r2SCAN predicts that bismuth tetroxide (space group C2/c, monoclinic) (-2.4% uniaxial deformation along [100]) has a volume per atom of 14 Å³ per atom. Experiment gives unstrained BiO2 (C2/c) a volume of 13.98 Å³/atom (diffraction).
r2SCAN predicts that ordered HgS$_{0.4}$Te$_{0.6}$ (space group R3m, rhombohedral) has a volume per atom of 32 Å³ per atom.
SevenNet-l3i5 (machine-learned potential) predicts that Hf$_4$ZrN$_4$ (space group I4/m, tetragonal) has a bulk modulus B of 204 GPa.
PBEsol predicts that AgInAu$_2$Sn$_2$ (space group R3m, rhombohedral) (remark: without LO-TO splitting) has a highest phonon wavenumber at q = 0 (without LO–TO splitting) of 149 1/cm.